[MACE-MPA-0 (machine-learned potential)] Mg3CdO4 [C2/m]: cell volume per atom = 10.7 Å3/atom
[rigid-ion Morse (force field)] clinopyroxene magnesium metagermanate, ε_[001] = +1.2%, uniaxial: cell volume per atom = 12.0 Å3/atom; vs measured: unstrained MgGeO3 (C2/c): volume 10.88 Å³/atom (293 K, diffraction)
[PBE+D3(BJ)] MgSnN2 (magnesium tin nitride) [P-6m2]: cell volume per atom = 13.0 Å3/atom
[GGA-PBE] MoGeSi [P2_1/m]: cell volume per atom = 15.1 Å3/atom
[GFN1-xTB (tight binding)] HfTi5N6 [C2/m], ε_[100] = +1.6%, uniaxial: cell volume per atom = 9.3 Å3/atom
[MACE-MPA-0 (machine-learned potential)] Sn3SiO8 [R-3], biaxially strained by +0.8% in the (0001) plane: cell volume per atom = 10.5 Å3/atom
[PET-OMat-S+D3(BJ) (machine-learned potential)] γ-trigermanium tetranitride: cell volume per atom = 10.0 Å3/atom
[PET-MAD-S 1.6 (machine-learned potential)] CuAlPt2F12 [P-1]: cell volume per atom = 12.1 Å3/atom
[MACE-MPA-0 (machine-learned potential)] L12 TaCo3: cell volume per atom = 12.2 Å3/atom; vs measured: volume 12.36 Å³/atom (diffraction)
[PET-OMAD-S (machine-learned potential)] In6AlP7 [I-4m2]: cell volume per atom = 24.6 Å3/atom
[PET-OMAD-S (machine-learned potential)] Ag2Cu3InSn2 [Pm], biaxially strained by +1% in the (100) plane: cell volume per atom = 17.6 Å3/atom
[GGA-PBEsol] Pb2Si3C3Sn2 [R3m]: cell volume per atom = 18.1 Å3/atom